First-principles data

- Mn1 O4 Pb2 [P-421c]: LAK formation energy per atom -1.67 eV/atom
- α-diantimony tetroxide: r²SCAN+D4 formation energy per atom -1.55 eV/atom [experiment: formation enthalpy = -907.5 kJ/mol for Sb2O4 (cervantite, 298.15 K)]
- Ga2 Ge1 S6 Sn1 [Fdd2]: PBE formation energy per atom -0.50 eV/atom
- Ba2SmInSe5 [Cmc21]: HSE06+D3 formation energy per atom -1.93 eV/atom
- T′-phase neodymium cuprate: r²SCAN+D3 formation energy per atom -2.86 eV/atom
- Co1 Zr2 [I4/mcm]: PBE formation energy per atom -0.27 eV/atom [experiment: formation enthalpy = -79.3 kJ/mol (by direct synthesis calorimetry)]
- antifluorite rubidium sulfide [Fm-3m]: rVV10 formation energy per atom -1.11 eV/atom [experiment: formation enthalpy = -83.2 kcal/mol, or -1.2 eV/atom (298 K)]
- hexagonal MnPtGa: SCAN formation energy per atom -0.69 eV/atom
- GdB6 [Pm-3m]: BLYP formation energy per atom -0.48 eV/atom
- C14 ScFe2 [P63/mmc]: AM05 formation energy per atom -0.23 eV/atom
- Heusler Co2FeGe: r²SCAN formation energy per atom -0.20 eV/atom [experiment: formation enthalpy = -46 kJ/mol (give or take 0.022, at 298 K, by direct synthesis calorimetry)]
- alpha-arsenic tritelluride: BEEF-vdW formation energy per atom 0.01 eV/atom [experiment: formation enthalpy = -9 kcal/mol, or -0.0781 eV/atom (298 K)]
- antiperovskite tetrairon nitride: HSEsol formation energy per atom -0.08 eV/atom [experiment: formation enthalpy = -2.55 kcal/mol (298 K)]
- calcite-type vanadium borate: optB86b-vdW formation energy per atom -2.47 eV/atom
- GdPd [Cmcm]: r²SCAN formation energy per atom -0.85 eV/atom [experiment: formation enthalpy = -165 kJ/mol (by direct synthesis calorimetry)]
- praseodymium aluminate [R-3c]: r²SCAN+rVV10 formation energy per atom -3.63 eV/atom